Computed values

[HSE06] rock-salt PbTe in Fm-3m: volume = 34.6 Å³ per atom; vs measured: volume 33.90 Å³/atom (diffraction)
[SCAN] rocksalt YN in Fm-3m: volume = 14.6 Å³ per atom; vs measured: volume 14.65 Å³/atom (diffraction)